Simulation summary

Task: estimate the DFT-PBEsol result for monoclinic ordered La4N2S1.5Se1.5 (Pm) (-0.75% (001) biaxial strain).
Answer: volume per atom 24 A^3/atom

Task: estimate the PET-OMat-S (machine-learned potential) result for VNbCN (P3m1) (+1.5% biaxial strain in the (0001) plane).
Answer: volume per atom 10 A^3/atom

Q: What does PBE+D3 give for tetragonal Ba2SnPbO6 (P4/mmm)?
A: The volume per atom is 15 A^3/atom.

Q: What does PET-OMAD-S (machine-learned potential) give for trigonal In2GaSb3 (P3m1)?
A: The volume per atom is 33 A^3/atom.

Q: What does DFT (LDA) give for orthorhombic ordered Sn0.5Ge0.5Te2 (Cmc21) (+1.5% (010) biaxial strain)?
A: The volume per atom is 30 A^3/atom.

Q: What does DFT-PBE give for orthorhombic Ti5Nb (Pmmm) (-1.2% (010) biaxial strain)?
A: The volume per atom is 17 A^3/atom.

Q: What does PET-OMat-S (machine-learned potential) give for trigonal NbSiC2 (P3m1) (-1.6% (0001) biaxial strain)?
A: The volume per atom is 12 A^3/atom.

Task: estimate the DFT-r2SCAN result for orthorhombic TaVO5 (Cmmm).
Answer: volume per atom 17 A^3/atom
Experiment gives TaVO5 (Pnma) a volume of 16.19 Å³/atom (diffraction).

Q: What does DFT-r2SCAN give for trigonal PbSiGe2 (P3m1) (-0.75% uniaxial deformation along [0001])?
A: The volume per atom is 26 A^3/atom.

Q: What does DFT-PBE give for tetragonal Bi2CdS4 (I-42d)?
A: The volume per atom is 27 A^3/atom.

Task: estimate the DFT-r2SCAN result for orthorhombic ordered Hf0.25Zr0.25Ti0.5Si (Pmm2).
Answer: volume per atom 16 A^3/atom

Q: What does PBE+U give for monoclinic SrNiSe2O6 (C2/c)?
A: The volume per atom is 16 A^3/atom.